Calculated properties

Within M08-SO, trigonal Hf2Se8SnZr [#156] (sheared by +2.4% between the [11-20] and [0001] axes) is found to have a calculated smallest direct gap of 3.658 eV.

trigonal CdCsF6Y [#149] (lattice fixed to that of RbCdYF6) was studied in DSH, where its calculated smallest direct gap equals 11.20 eV.

Within DD-r2SCANH, Bi4Te3S3 [Pmn21] (+2.25% shear strain between [010] and [100]) is found to have a calculated smallest direct gap of 1.255 eV. In the lab, unstrained Bi2Te1.5S1.5 (alloy, R-3m) shows a band gap of 0.2 eV (ARPES at 10-80 K).

monoclinic KNa2OPS3 [#8] was studied in DFT-HSE06, where its calculated smallest direct gap equals 4.407 eV, its harmonic mean of the directional hole effective masses equals 1.258 mₑ, its polycrystalline shear modulus in the Voigt-Reuss-Hill approximation equals 11.70 GPa, its polycrystalline Young's modulus (Hill) equals 30.24 GPa, its Poisson's ratio (Hill) equals 0.292 and its aggregate compressional wave velocity VP equals 4.340 km s⁻¹.

monoclinic S2Te [#5] was studied in M08-HX, where its calculated smallest direct gap equals 4.789 eV.

monoclinic GaInSSe [#12] was studied in GW (G₀W₀@r2SCAN), where its calculated smallest direct gap equals 2.508 eV.

orthorhombic BaN8OSi6 [#44] was studied in DFT-PBEsol, where its calculated smallest direct gap equals 4.358 eV.

Within r2SCANh, Na3GaP2O8 [C2/m] is found to have a calculated smallest direct gap of 6.200 eV.

Within DFT-PBEsol, zinc blende AsGa ([111] axis strained uniaxially by +3.6%) (remark: doubtful: the gap is so narrow that the bands may be crossed or inverted) is found to have a calculated smallest direct gap of 0.110 eV. Experiment gives unstrained AsGa (sphalerite, F-43m) a band gap of 1.42 eV (298 K).

Within DFT-PBEsol, trigonal KS2Sc [#164] is found to have a calculated smallest direct gap of 2.136 eV.

delafossite CuAlO2 [R-3m] (+1.5% biaxial strain in the (10-10) plane) was studied in vdW-DF, where its calculated smallest direct gap equals 2.845 eV.

cristobalite-type AsBO4 (+2.4% (110) biaxial strain) was studied in GW (G₀W₀@r2SCAN), where its calculated smallest direct gap equals 8.377 eV.

Within optB88-vdW, tetragonal Pb6Se7Zn [#139] is found to have a calculated smallest direct gap of 0.714 eV.

orthorhombic AlLuO8Ta2 [#44] (lattice fixed to that of ScAlTa2O8) was studied in DFT-PBEsol, where its calculated smallest direct gap equals 2.791 eV.

Within DFT-HSE06, Ba2Lu2O5 [P4/mmm] (at 12 GPa) is found to have a calculated smallest direct gap of 3.619 eV.

rutile GeO2 was studied in HLE17, where its calculated smallest direct gap equals 1.914 eV. Experiment gives it a band gap of 4.6 eV (rutile, single crystal, spectroscopic ellipsometry).

Within GW (G₀W₀@HSE06), orthorhombic Ga3N8Sc5 [#47] (lattice fixed to that of Sc5In3N8) is found to have a calculated smallest direct gap of 1.940 eV.

Al4CN2O [I-42m] was studied in DD-r2SCANH, where its calculated smallest direct gap equals 4.311 eV.

orthorhombic perovskite BaO3Ti (sheared by +1.5% between the [010] and [001] axes) was studied in RS-DDH, where its calculated smallest direct gap equals 4.408 eV. In the lab, unstrained BaO3Ti (tetragonal, P4mm) shows a smallest direct gap of 3.05 eV (single crystal, 298 K, from k^2 extrapolation, optical absorption edge).

Ga2AlBAs4 [P3m1] was studied in TPSSh, where its calculated smallest direct gap equals 0.525 eV.

Within PBEsol+SOC, ceria (CeO2) (-1.6% (001) biaxial strain) is found to have a calculated smallest direct gap of 2.055 eV. In the lab, unstrained CeO2 (fluorite, Fm-3m) shows a smallest direct gap of 3.37 eV (powder, diffuse reflectance).

Within r2SCAN+rVV10, trigonal Bi4GeTe7 [#164] is found to have a calculated smallest direct gap of 0.783 eV. As measured, Bi4GeTe7 (P-3m1) has a band gap of 0.21 eV (powder, temperature dependence of resistivity in the intrinsic region).

M-type LuO4Ta [#15] ([001] axis strained uniaxially by -1.5%) was studied in HISS, where its calculated smallest direct gap equals 6.708 eV.

Within DFT-r2SCAN, monoclinic Au2CsK2RbSb2 [#6] is found to have a calculated smallest direct gap of 1.343 eV.

trigonal Mo2S5TeW [#156] was studied in HISS+SOC, where its calculated smallest direct gap equals 0.777 eV.

orthorhombic BrCl2Cs2Cu2I [#38] ([001] axis strained uniaxially by +1.5%) was studied in DFT-HSE06, where its calculated smallest direct gap equals 3.280 eV, its energy relative to the unstrained structure equals 0.321 meV per atom and its axial stress under uniaxial loading (tensile positive) equals 0.206 GPa.

cubic F6He2MgTi [#225] was studied in DFT-PBEsol, where its calculated smallest direct gap equals 4.622 eV.

Within DFT-HSE06, tetragonal Cu2HfMgTe4 [#121] (-1% (001) biaxial strain) is found to have a calculated smallest direct gap of 1.773 eV.

Within DFT-HSE06, Ag2ZnGeSeTe3 [Cm] (on the lattice of Ag2CdGeSeTe3) (remark: doubtful) is found to have a calculated smallest direct gap of 0.290 eV.

Within DFT-HSE06, rhombohedral Al2As4Ga5Sb3 [#160] is found to have a calculated smallest direct gap of 0.291 eV.

Within DSH, monoclinic Cd2HgSeTe2 [#8] (sheared by +3.38% between the [001] and [010] axes) is found to have a calculated smallest direct gap of 0.998 eV.

orthorhombic O3SnZn [#38] was studied in CAM-B3LYP, where its calculated smallest direct gap equals 5.225 eV. In experiments on O3SnZn (R-3), the band gap is 3.7 eV (powder, optical absorption).